DFT results

GGA-PBEsol predicts that half-Heusler YPdSb has a V/N of 23 Å³/atom.
r2SCAN meta-GGA gives hexagonal In1 Sn2 Ti6 (space group P-62m) a V/N of 19 Å³/atom.
r2SCAN meta-GGA gives orthorhombic Ge2 Ir1 (space group Pnnm) a V/N of 17 Å³/atom.
PET-OMat-S (machine-learned potential) gives In2Al3N5 (space group R-3m) (at 5 GPa) a V/N of 10 Å³/atom.
r²SCAN+SOC gives WS (space group I41md) a V/N of 14 Å³/atom.
PET-OMAD-S (machine-learned potential) gives CaLaPdZn2 (space group C2) a V/N of 22 Å³/atom.
DFT-LDA predicts that chalcopyrite CuGaTe2 (space group I-42d) has a V/N of 26 Å³/atom.
HSEsol predicts that tetragonal ordered GeAs0.25P0.75 (space group I4mm) has a V/N of 18 Å³/atom.
SCAN+rVV10 gives rhombohedral Al2 N1 (space group R-3m) a V/N of 11 Å³/atom.
When unstrained WO3 (P21/c) is measured, the volume is 13.24 Å³/atom (diffraction). HSE06 hybrid DFT predicts that ReO3-type WO3 ((111) in-plane biaxial strain of +2.4%) has a V/N of 14 Å³/atom.
PET-OMat-S (machine-learned potential) predicts that Rh4ZnGe2 (space group P4/mmm) has a V/N of 15 Å³/atom.
In the lab, Ga1 Mg2 (P-62c) shows a volume of 20.15 Å³/atom (diffraction). r²SCAN+rVV10 gives hexagonal Ga1 Mg2 (space group P6_3/mmc) a V/N of 20 Å³/atom.
r2SCAN meta-GGA predicts that orthorhombic Ca1 Cd1 Mg2 O4 (space group Cmmm) ((001) in-plane biaxial strain of -1.5%) has a V/N of 11 Å³/atom.
HSE06+D3 predicts that monoclinic S2 Te1 (space group C2) has a V/N of 30 Å³/atom.
HSE06 hybrid DFT predicts that monoclinic Co1 Nb1 (space group P2/m) has a V/N of 14 Å³/atom.
r2SCAN meta-GGA gives rhombohedral Ba1 In1 Pt1 Zn1 (space group R3m) (-0.75% strain applied along the [0001] axis) a V/N of 27 Å³/atom.
GGA-PBEsol predicts that triclinic Ca1 O5 Pb1 Zr1 (space group P-1) (-1.2% strain applied along the [100] axis) has a V/N of 14 Å³/atom.
When CdSe (P63mc) is measured, the volume is 28.05 Å³/atom (diffraction). GGA-PBEsol predicts that cadmoselite (CdSe) has a V/N of 28 Å³/atom.
DFT-LDA gives Ga6NPSb4 (space group Pmm2) a V/N of 23 Å³/atom.
PET-OMat-S (machine-learned potential) gives trigonal Al3 As1 In1 Sb3 (space group P3m1) a V/N of 30 Å³/atom.
HSE06 hybrid DFT predicts that In3Ga5P2As6 (space group R3m) (at 3 GPa) has a V/N of 23 Å³/atom.
LAK gives tetragonal Al1 Ga2 N3 (space group I-4m2) (-1.6% strain applied along the [110] axis) a V/N of 11 Å³/atom.
In the lab, In2O3 (Ia-3) shows a volume of 12.94 Å³/atom (diffraction). OFR2 predicts that bixbyite In2O3 has a V/N of 13 Å³/atom.
GGA-PBEsol predicts that tetragonal Pd1 Ta2 (space group I4/mmm) has a V/N of 16 Å³/atom.
MACE-MPA-0 (machine-learned potential) gives monoclinic Co2 Cu1 Ta2 V1 (space group C2/m) a V/N of 14 Å³/atom.
As measured, Se2 Sn1 (P-3m1) has a volume of 25.64 Å³/atom (diffraction). r²SCAN+rVV10 gives rhombohedral Se2 Sn1 (space group R-3m) a V/N of 27 Å³/atom.
HISS predicts that monoclinic Co1 Ni3 Pd2 (space group P2/m) (remark: doubtful: the cell isn't fully relaxed) has a V/N of 13 Å³/atom.
PET-OMat-S+D3(BJ) (machine-learned potential) predicts that rhombohedral Hf3 S5 Te1 (space group R3) has a V/N of 23 Å³/atom.
MACE-MPA-0 (machine-learned potential) predicts that tetragonal Lu1 Mg2 Y3 (space group P4/mmm) has a V/N of 29 Å³/atom.
PET-OMAD-S (machine-learned potential) predicts that monoclinic Cu1 Ir2 Rh2 (space group Cm) (at p = 10 GPa) has a V/N of 13 Å³/atom.
MACE-MPA-0 (machine-learned potential) predicts that trigonal As1 B2 In1 Sb2 (space group P3m1) has a V/N of 22 Å³/atom.
BLYP+SOC predicts that tetragonal Al1 Mg4 Zn1 (space group I422) has a V/N of 21 Å³/atom.